We ran DFT-LDA on CsRb3I4 [Pm-3m] and found that its hole mass (harmonic mean over directions) is 0.887 m_e, its shear modulus (Hill average) is 5.90 GPa, its Young's modulus (Hill average) is 15.60 GPa, its highest zone-centre vibration of the computed cell is 96.57 cm⁻¹, its energy of mixing from RbI and CsI in the Fm-3m structure is 8.850 meV/atom and its Poisson's ratio (Hill average) is 0.323.

When cubic CaF2 [Fm-3m, #225] ((111) biaxial strain, ε = +2%) is calculated with PBE+D3, the hole mass (harmonic mean over directions) is 2.069 m_e, the energy relative to the unstrained cell is 4.019 meV/atom and the mean in-plane stress, positive in tension is 2.228 GPa.

When delafossite CuAlO2 [R-3m, #166] (+0.75% [11-20] uniaxial strain) is calculated with DFT (PBEsol) (remark: doubtful), the hole mass (harmonic mean over directions) is 2.053 m_e. As measured, unstrained CuAlO2 (delafossite 3R, R-3m) has a hole mass of 0.6 m_e (single crystal, in the basal plane, 300 K, ARPES).

We ran PBEsol+D3(BJ) on zinc-blende BP [F-43m, #216] ((111) biaxial strain, ε = -3%) and found that its hole mass (harmonic mean over directions) is 0.282 m_e, its energy relative to the unstrained cell is 32.14 meV/atom and its mean in-plane stress, positive in tension is -15.91 GPa.

When cubic RbZnF3 is calculated with DFT (PBE) (remark: doubtful), the hole mass (harmonic mean over directions) is 1.175 m_e.

When tetragonal ordered AlP0.25As0.25Sb0.5 [I-42m, #121] is calculated with DFT (PBEsol), the hole mass (harmonic mean over directions) is 0.214 m_e, the shear modulus (Hill average) is 34.28 GPa, the Young's modulus (Hill average) is 87.34 GPa, the elastic constant C11 is 96.25 GPa and the elastic constant C12 is 48.61 GPa.

When hexagonal La2O2S (under biaxial strain of +2.4% in the (0001) plane, other dimensions fixed) is calculated with LAK, the hole mass (harmonic mean over directions) is 1.910 m_e, the energy relative to the unstrained cell is 15.39 meV/atom and the mean in-plane stress, positive in tension is 4.907 GPa.

When monoclinic CaMg2C3N6 [C2/m, #12] is calculated with DFT-LDA, the hole mass (harmonic mean over directions) is 1.030 m_e and the energy of mixing from CaCN2 and MgCN2 in the R-3m structure is 11.64 meV/atom.

We ran DFT (PBEsol) on rutile GeO2 and found that its hole mass (harmonic mean over directions) is 1.262 m_e, its shear modulus (Hill average) is 132.6 GPa, its Young's modulus (Hill average) is 333.7 GPa, its elastic constant C11 is 293.3 GPa, its elastic constant C12 is 172.0 GPa and its elastic constant C13 is 166.8 GPa. Measurements on GeO2 (P42/mnm) find a shear modulus of 150.8 GPa (rutile structure, 298 K, isotropic average), a Young's modulus of 378 GPa (tetragonal, isotropic average), a C11 of 337.2 GPa (rutile structure, 298 K), a C12 of 188.2 GPa (rutile structure, 298 K) and a C13 of 187.4 GPa (single crystal, ultrasonics).

When BeZnS2 [P-4m2] is calculated with DFT (PBE), the hole mass (harmonic mean over directions) is 0.447 m_e.

We ran DFT (PBEsol) on rhombohedral GeTe ((0001) biaxial strain, ε = +1%) (remark: doubtful) and found that its hole mass (harmonic mean over directions) is 0.147 m_e. Experimentally, GeTe (R3m) has a hole mass of 0.3 m_e (2e+20 carriers per cm³, density-of-states).

When trigonal InGaAlP3 [P3m1, #156] is calculated with RPBE, the hole mass (harmonic mean over directions) is 0.264 m_e.

We ran DFT (r2SCAN) on NaNCO [R3m] (+1% biaxial strain in the (0001) plane) and found that its hole mass (harmonic mean over directions) is 2.367 m_e, its energy relative to the unstrained cell is 0.222 meV/atom and its mean in-plane stress, positive in tension is 0.455 GPa.

We ran PBEsol+D3(BJ) on β-Li3Sb ((001) biaxial strain, ε = +1.6%) and found that its hole mass (harmonic mean over directions) is 0.261 m_e, its energy relative to the unstrained cell is 1.576 meV/atom and its mean in-plane stress, positive in tension is 0.928 GPa.

We ran r2SCAN+rVV10 on cubic ordered Li2Se0.25S0.75 [Pm-3m, #221] and found that its hole mass (harmonic mean over directions) is 0.698 m_e.

We ran DFT (PBEsol) on tetragonal TiSiC2 [P-4m2, #115] (remark: doubtful: the gap is so narrow that the bands may be inverted) and found that its hole mass (harmonic mean over directions) is 0.740 m_e.

When calcite CaCO3 [R-3c, #167] (under 5 GPa pressure) is calculated with r2SCAN+rVV10, the hole mass (harmonic mean over directions) is 2.488 m_e.

We ran DFT (PBEsol) on wurtzite ZnTe [P63mc] (at 1.5 GPa) and found that its hole mass (harmonic mean over directions) is 0.234 m_e, its shear modulus (Hill average) is 23.77 GPa, its Young's modulus (Hill average) is 62.59 GPa, its elastic constant C11 is 91.20 GPa and its elastic constant C12 is 43.65 GPa. Experiment gives ZnTe (F-43m) at ambient pressure a shear modulus of 23.4 GPa. Experiment gives ZnTe (zincblende, F-43m) at ambient pressure a hole mass of 0.65 m_e and a Young's modulus of 64 GPa (isotropic polycrystal average).

When zinc-blende CdSe [F-43m] (+0.5% biaxial strain in the (001) plane) is calculated with DFT (PBEsol), the hole mass (harmonic mean over directions) is 0.127 m_e, the shear modulus (Hill average) is 15.46 GPa, the Young's modulus (Hill average) is 42.08 GPa, the energy relative to the unstrained cell is 0.146 meV/atom and the mean in-plane stress, positive in tension is 0.196 GPa. In the lab, CdSe (F-43m) shows a Young's modulus of 53 GPa (film, on GaSb (211)B substrate, nanoindentation). In the lab, unstrained CdSe (P63mc) shows a hole mass of 0.6 m_e and a shear modulus of 15.3 GPa.

When antifluorite Li2Se ((001) biaxial strain, ε = +1.5%) is calculated with GLLB-SC, the hole mass (harmonic mean over directions) is 0.667 m_e.

When trigonal ordered In0.5Ga0.5P [P3m1, #156] is calculated with DFT (PBEsol), the hole mass (harmonic mean over directions) is 0.190 m_e, the shear modulus (Hill average) is 39.37 GPa, the Young's modulus (Hill average) is 100.1 GPa, the elastic constant C11 is 126.9 GPa and the elastic constant C12 is 48.45 GPa.

We ran DFT-LDA on wurtzite CdS (under 4.5 GPa pressure) and found that its hole mass (harmonic mean over directions) is 0.309 m_e. In experiments on CdS (wurtzite, P63mc) at ambient pressure, the hole mass is 0.8 m_e.

We ran DFT-LDA on trigonal CaAlSiH [P3m1, #156] ((0001) biaxial strain, ε = -2%) (remark: doubtful: the gap is so narrow that the bands may be inverted) and found that its hole mass (harmonic mean over directions) is 0.269 m_e.

We ran DFT (PBEsol) on Na2BrCl [P4/mmm] and found that its hole mass (harmonic mean over directions) is 1.067 m_e, its shear modulus (Hill average) is 13.64 GPa, its Young's modulus (Hill average) is 34.39 GPa, its highest zone-centre vibration of the computed cell is 181.5 cm⁻¹, its energy of mixing from NaCl and NaBr in the Fm-3m structure is 11.82 meV/atom and its Poisson's ratio (Hill average) is 0.261.

When orthorhombic Li2PdO2 [Immm, #71] (-2.25% [010] uniaxial strain) is calculated with DFT (PBE) (remark: doubtful), the hole mass (harmonic mean over directions) is 2.446 m_e.

We ran DFT (PBEsol) on O3-NaScO2 ((0001) biaxial strain, ε = +2%) (remark: doubtful) and found that its hole mass (harmonic mean over directions) is 0.969 m_e.

When zinc-blende SiC ((110) biaxial strain, ε = +3%) is calculated with GFN1-xTB (tight binding), the hole mass (harmonic mean over directions) is 0.754 m_e, the energy relative to the unstrained cell is 28.02 meV/atom and the mean in-plane stress, positive in tension is 12.72 GPa. In the lab, unstrained SiC (3C, F-43m) shows a hole mass of 0.45 m_e.

When tetragonal ordered In0.25Ga0.75P [P-4m2, #115] is calculated with DFT-LDA, the hole mass (harmonic mean over directions) is 0.196 m_e.

We ran DFT (PBE) on GaScN2 [R3m] and found that its hole mass (harmonic mean over directions) is 0.832 m_e.

When ZnO [F-43m] (+2.4% uniaxial strain along [110], other dimensions held) is calculated with DFT (PBEsol), the hole mass (harmonic mean over directions) is 0.328 m_e, the energy relative to the unstrained cell is 3.482 meV/atom and the uniaxial stress, positive in tension is 5.136 GPa. Experimentally, unstrained ZnO (wurtzite, P63mc) has a hole mass of 0.59 m_e.

We ran AM05 on tetragonal GaB2N2P [I-4m2, #119] (keeping the AlB2N2P lattice) and found that its hole mass (harmonic mean over directions) is 0.326 m_e.

We ran PBEsol+SOC on rutile SnO2 and found that its hole mass (harmonic mean over directions) is 1.382 m_e.